Calculated properties

GGA-PBEsol predicts that KHI₂ (space group I4/mcm, #140) has a C13 of 5.91 GPa, a C33 of 13.20 GPa, a C44 of 3.94 GPa, a Poisson's ratio (Hill) of 0.277, an isotropic aggregate VP of 2.272 km s⁻¹ and a S-wave velocity of the polycrystalline material of 1.261 km s⁻¹.
GGA-PBEsol gives Hg₂Zn₃Se₄Te (space group R3m, #160) a ΔEf of -0.40 eV/atom.
r²SCAN+D3(BJ) gives SbAs (space group Imm2, #44) a density ρ of 6.431 g cm⁻³, an average nearest-neighbour interatomic distance of 2.685 Å, an average bond length from Sb to its 6 closest atoms of 2.960 Å and an average bond length from As to its 6 closest atoms of 2.960 Å. When SbAs (allemontite, R-3m) is measured, the density is 6 g/cm³.
HISS predicts that the (101̄0) surface of MgY₂Rh₃ (space group P3̄m1, #164) (12.1 Å film) (remark: doubtful: it includes the strain energy of another functional's geometry) has an E_surf of 1.61 J m⁻².
GGA-PBEsol predicts that neutral V_Hf (next to 2 Hf, 2 In and 10 Zn) in Hf₂Zn₃In (space group Fmmm, #69) (36-atom cell) has a mean density of states in a window of roughly ±0.4 eV centred on EF of 0.511 states/eV per atom.
r²SCAN gives a (110) film of CV2 (about 7 Å thick, with Cr for the outermost V) (remark: doubtful) a magnetization M of 0.33 Bohr magnetons per atom.
LDA gives As_S in GaSF (space group Pnnm, #58) (1 in 8) a calculated energy separation between the highest filled and lowest empty states of 0.426 eV.
r²SCAN+SOC predicts that the (110) surface of Ag₄Zn₂Ga₅ (space group C2/m, #12) (8.7 Å film) has a mean density of states in a window of roughly ±0.2 eV centred on EF of 0.271 states/eV per atom.
HSE gives Ge_In in Zr₅InPb₃ (space group P6₃/mcm, #193) (1 in 4) a mean density of states in a window of roughly ±0.4 eV centred on EF of 0.503 states/eV per atom.
r²SCAN predicts that the (101) surface of CrNi₅ (space group P4/mmm, #123) (9.5 Å film) (remark: doubtful) has an electron work function of 4.41 eV.
r²SCAN+D3(BJ)-ATM+SOC predicts that the (10-10) surface of Sc6ZnBi2 (space group P-62m) (20.2 Å film) has a mean density of states in a window of roughly ±0.2 eV centred on EF of 1.309 states/eV per atom.
HSE predicts that Ni₃Sn₂Sb₂ (space group Cm, #8) has a mean density of states in a window of roughly ±0.2 eV centred on EF of 0.316 states/eV per atom.
LDA predicts that the (110) surface of ScNi2Ga (space group Fm-3m) (10.5 Å film) (remark: doubtful: it includes the strain energy of another functional's geometry) has an E_surf of 1.70 J m⁻².
r²SCAN gives ZnCd₃Hg₂S₄Se₂ (space group P1, #1) an electron effective mass of 0.08 m₀.
LDA gives Bi substituting for Ge (site 1 of 2) in YGe2NbO8 (space group I-4m2) (1 in 6) (remark: doubtful) a total spin magnetic moment of the cell of 0.104 μB and a maximum site-projected spin moment of 0.015 μB.
mBEEF gives neutral Cu_Al in ScCu₉Al₂ (space group C2/m, #12) (36-atom cell) a mean density of states in a window of roughly ±0.4 eV centred on EF of 0.443 states/eV per atom.
r²SCAN+rVV10 gives neutral B_Ga in GaBNP (space group P3m1, #156) (36-atom cell) a calculated max. energy gap near EF of 0.543 eV and a calculated energy separation between the highest filled and lowest empty states of 0.543 eV.
GGA-PBEsol predicts that YCu₂AlGa (space group Fmm2, #42) has a mean density of states in a window of roughly ±0.4 eV centred on EF of 0.484 states/eV per atom and an alloy formation enthalpy from the I4/mmm parent compounds YCu₂Ga₂ and YCu₂Al₂ of -2.614 meV per atom.
GGA-PBEsol gives Ag substituting for Ni in Ti2MnIr2NiAl2 (space group P-4m2) (1 in 4) a mean density of states in a window of roughly ±0.4 eV centred on EF of 0.439 states/eV per atom.
HSE gives neutral V_O (site 2 of 2) in Mg₂PbMnO₆ (space group R3, #146) (40-atom cell) a calculated max. energy gap near EF of 1.778 eV, a calculated energy separation between the highest filled and lowest empty states of 1.778 eV, a total spin magnetic moment of the cell of 12 μB and a maximum site-projected spin moment of 2.778 μB.
HSE predicts that Mo_Cr (site 2 of 2) in Cr₃C₂ (space group Cmcm, #63) (1 in 18) has a mean density of states in a window of roughly ±0.4 eV centred on EF of 0.442 states/eV per atom.
r²SCAN+rVV10+SOC predicts that a sheet of Mo2SeTe3 (space group Pm) (2 layers) has a calculated band gap of 0.00 eV.
LDA predicts that the (100) surface of Ca₂Pb (space group Pnma, #62) (7.4 Å film) has a calculated band gap of 0.21 eV. In experiments on bulk Ca2Pb (Pnma), the band gap is 0.46 eV (temperature dependence of resistivity).
r²SCAN+SOC gives the (111) surface of Hf2Ru6C (space group Fm-3m) (18.3 Å film) an electron work function of 4.70 eV.
MACE-MPA-0 (machine-learned potential) gives β-AgAlO₂ a cell volume per atom of 13.3 Å³/atom. Experimentally, it has a volume of 12.73 Å³/atom (diffraction).
SevenNet-0 (machine-learned potential) predicts that HfTiBr5I (space group Cm) (remark: doubtful: it includes the strain energy of another functional's geometry) has an alloy formation enthalpy from the Amm2 parent compounds Ti₂Br₅I and Hf₂Br₅I of -25.32 meV per atom.
HISS gives the (100) surface of Pb₃O₄ (space group Pbam, #55) (6.8 Å film) a calculated min. direct gap of 3.429 eV.
r²SCAN predicts that neutral V_S (site 2 of 3) in Ba₂ZnS₃ (space group Pnma, #62) (48-atom cell, from the pure elements) has a formation enthalpy of 3.99 eV.
r²SCAN predicts that the (010) surface of In2BPAs2 (space group Imm2) (7.8 Å film) has an electron work function of 4.55 eV.
r²SCAN+rVV10 gives the (101̄0) surface of kotulskite (PdTe) (14.4 Å film) a mean density of states in a window of roughly ±0.2 eV centred on EF of 0.462 states/eV per atom.
LDA gives Zn_Ge in β-MoGe₂ (1 in 18) (remark: doubtful: the average over energy may be far from the value at the Fermi level itself, and can even change the other way) a mean density of states in a window of roughly ±0.4 eV centred on EF of 0.327 states/eV per atom.
GGA-PBEsol predicts that the (100) surface of Y2ScIn2 (space group P4/mbm) (15.6 Å film) has a mean density of states in a window of roughly ±0.2 eV centred on EF of 1.152 states/eV per atom.